First-principles data

| compound | symmetry | system | experiment | functional | remark | calculated Eg (direct) [eV] |
|---|---|---|---|---|---|---|
| orthorhombic Ga₂AlP₃ | #44 | - | - | GLLB-SC | - | 3.109 |
| orthorhombic AgBiS(010) surface | #62 | 6.6 Å film | - | HSEsol | - | 1.271 |
| tetragonal CuCl | #138 | sheet, 2 layers | bulk CuCl (F-43m): band gap = 3.35 eV (298 K, direct) | HSE | - | 3.868 |
| PbSeO3 | P21/m | - | band gap = 3.17 eV | rev-vdW-DF2 | - | 2.873 |
| trigonal Cd₂Hg₂S₃Se(112̄0) surface | #156 | 8.5 Å film | - | GGA-PBEsol | - | 1.231 |
| tetragonal Si₃CGe₂(100) surface | #119 | 3.6 Å film | - | LDA | doubtful: the gap is so narrow that the bands may be crossed or inverted | 0.104 |
| trigonal Al₂AsP | #156 | - | - | GGA-PBE | - | 1.925 |
| α-cristobalite SiO₂ | - | - | SiO2 (P42/mnm): optical gap = 8.75 eV (single crystal, 290 K, optical absorption threshold) | HSE | - | 7.398 |
| triclinic PbC₂O₄ | #2 | sheet, 2 layers | - | HSE06@PBE | - | 4.354 |
| δ-GaSe | - | sheet, 1 layer | GaSe (P63mc): band gap = 3.5 eV (film, 1 layer, 77 K, scanning tunnelling spectroscopy) | LDA | - | 2.150 |
| monoclinic Zn₃SSeTe(010) surface | #8 | 4.1 Å film | - | LDA | - | 2.651 |
| trigonal YAlInN₃ | #156 | - | - | r2SCAN0 | - | 4.148 |